Simulation summary

r2SCAN gives tetragonal ordered GeS$_{0.5}$Se$_{0.25}$Te$_{0.25}$ (space group P4/mmm) an optical reflectivity at a wavelength of 589 nm of 68.77 %, an index of refraction at 589 nm of 4.643, an extinction coefficient κ (λ = 589 nm) of 5.257, an index of refraction at 193 nm of 0.786 and an extinction coefficient κ (λ = 193 nm) of 1.408. WC predicts that tetragonal Os$_2$TaMg (space group P4/mmm) has an optical reflectivity at a wavelength of 589 nm of 52.15 %, an index of refraction at 589 nm of 4.733, an extinction coefficient κ (λ = 589 nm) of 2.587, an index of refraction at 193 nm of 1.456 and an extinction coefficient κ (λ = 193 nm) of 2.860. PBEsol gives tetragonal Zn$_3$RhHf$_2$ (space group P4mm) (in the Hf$_2$RhAu$_3$ lattice) an optical reflectivity at a wavelength of 589 nm of 55.45 %, an index of refraction at 589 nm of 3.510, an extinction coefficient κ (λ = 589 nm) of 3.343, an index of refraction at 193 nm of 1.296 and an extinction coefficient κ (λ = 193 nm) of 1.880. r2SCAN gives tetragonal LaMg$_5$ (space group P4/mmm) an optical reflectivity at a wavelength of 589 nm of 76.53 %, an index of refraction at 589 nm of 1.997, an extinction coefficient κ (λ = 589 nm) of 5.005, an index of refraction at 193 nm of 0.306 and an extinction coefficient κ (λ = 193 nm) of 1.440. mBEEF predicts that Mg4CuGa (space group I422) has an optical reflectivity at a wavelength of 589 nm of 82.83 %, an index of refraction at 589 nm of 1.418, an extinction coefficient κ (λ = 589 nm) of 5.214, an index of refraction at 193 nm of 0.310 and an extinction coefficient κ (λ = 193 nm) of 1.654. PBEsol predicts that Zr4TaN4 (space group I4/m) has an optical reflectivity at a wavelength of 589 nm of 61.90 %, an index of refraction at 589 nm of 2.795, an extinction coefficient κ (λ = 589 nm) of 3.866, an index of refraction at 193 nm of 2.273 and an extinction coefficient κ (λ = 193 nm) of 1.662. r2SCAN predicts that monoclinic Bi$_5$GeS$_5$ (space group C2/m) has an optical reflectivity at a wavelength of 589 nm of 58.18 %, an index of refraction at 589 nm of 3.763, an extinction coefficient κ (λ = 589 nm) of 3.647, an index of refraction at 193 nm of 0.811 and an extinction coefficient κ (λ = 193 nm) of 1.292. PBEsol gives tetragonal WO3 (space group P4/ncc) (-0.75% uniaxial strain along [001]) (remark: doubtful) an optical reflectivity at a wavelength of 589 nm of 29.79 % and an extinction coefficient κ (λ = 589 nm) of 0.789. rev-vdW-DF2 gives orthorhombic B$_3$N$_2$P (space group Fmm2) (at a pressure of 2 GPa) an optical reflectivity at a wavelength of 589 nm of 34.83 %, an index of refraction at 589 nm of 3.872, an extinction coefficient κ (λ = 589 nm) of 0.172, an index of refraction at 193 nm of 1.744 and an extinction coefficient κ (λ = 193 nm) of 0.784. Experiment gives unstrained Ge3N4 (Fd-3m) a refractive index of 2.4 (Brillouin scattering combined with laser ultrasonics). HSE06+BSE predicts that gamma-trigermanium tetranitride (space group Fd$\bar{3}$m) (under biaxial strain of -0.8% in the (110) plane) has an optical reflectivity at a wavelength of 589 nm of 19.22 % and an index of refraction at 589 nm of 2.561. PBEsol predicts that hexagonal SnGaY (space group P6/mmm) has an optical reflectivity at a wavelength of 589 nm of 66.33 %, an index of refraction at 589 nm of 3.158, an extinction coefficient κ (λ = 589 nm) of 4.498, an index of refraction at 193 nm of 0.497 and an extinction coefficient κ (λ = 193 nm) of 2.233. r2SCAN gives In4Ga3AlAs8 (space group P-4m2) (remark: doubtful) an optical reflectivity at a wavelength of 589 nm of 35.59 %, an index of refraction at 589 nm of 3.855, an extinction coefficient κ (λ = 589 nm) of 0.607 and an index of refraction at 193 nm of 1.463. r2SCAN+rVV10 predicts that hexagonal SnHgSeTe (space group P6$_3$mc) (at a pressure of 4.5 GPa) has an optical reflectivity at a wavelength of 589 nm of 39.73 %, an index of refraction at 589 nm of 3.748, an extinction coefficient κ (λ = 589 nm) of 1.527, an index of refraction at 193 nm of 1.446 and an extinction coefficient κ (λ = 193 nm) of 2.266. r2SCAN predicts that Tl2AlF6 (space group C2/m) has an optical reflectivity at a wavelength of 589 nm of 4.179 %, an index of refraction at 589 nm of 1.317, an extinction coefficient κ (λ = 589 nm) of 0.360, an index of refraction at 193 nm of 1.611 and an extinction coefficient κ (λ = 193 nm) of 0.282. HSE06+BSE gives monoclinic YLaRb$_2$O$_4$ (space group P2/m) (in the K$_2$LaYO$_4$ lattice) an optical reflectivity at a wavelength of 589 nm of 10.41 % and an index of refraction at 589 nm of 1.953. LDA gives TaP (space group I41md) (+1.5% biaxial strain in the (100) plane) an optical reflectivity at a wavelength of 589 nm of 47.41 %, an index of refraction at 589 nm of 4.104, an extinction coefficient κ (λ = 589 nm) of 2.272, an index of refraction at 193 nm of 2.405 and an extinction coefficient κ (λ = 193 nm) of 2.515.